Calculated properties

crystal	symmetry	experiment	functional	atomic volume [Å^3/atom]
GdAlO3 perovskite	Pnma	volume 10.38 Å³/atom (295 K, diffraction)	GGA-PBE	10.7